Calculated properties

BMg2 [P-3m1]; r²SCAN; incompressibility: 68 GPa
Y2Ge2O7 [P43212]; r²SCAN; incompressibility: 147 GPa
SbSc3Te2 [Immm]; r2SCAN+rVV10; incompressibility: 69 GPa
inverse perovskite GeOSr3 [Pnma]; r²SCAN; incompressibility: 49 GPa
Ge3Nb10Sn3 [Fmm2]; r²SCAN; incompressibility: 174 GPa
Ga2HTi6 [P-3m1]; r²SCAN; incompressibility: 131 GPa
Sc4PdPt2 [I4/mmm]; r²SCAN; incompressibility: 114 GPa
CaSc2Te4 [Pnma]; r²SCAN; incompressibility: 48 GPa
ClLaNb2O7Rb2 [P4/mmm]; r²SCAN; incompressibility: 61 GPa
La5Ga2Bi [I4/mcm]; r²SCAN; incompressibility: 41 GPa
S4SnZn2 [I-4]; r²SCAN; incompressibility: 44 GPa
α-MoSi2 [I4/mmm]; r²SCAN; incompressibility: 220 GPa; vs experiment: bulk modulus = 188.7 GPa (tetragonal, 298 K, sample density 5.966 g/cm3, about 95% dense)
NiO4Ta [I41md]; r²SCAN; incompressibility: 203 GPa
B2 TiCo [Pm-3m]; r²SCAN; incompressibility: 160 GPa; vs experiment: bulk modulus = 154 GPa
BaN2Zr [P4/nmm]; r2SCAN+rVV10; incompressibility: 111 GPa
FeN [F-43m]; r²SCAN; incompressibility: 168 GPa; vs experiment: FeN (P63/mmc): bulk modulus = 185 GPa (single crystal, single-crystal synchrotron XRD in a diamond anvil cell)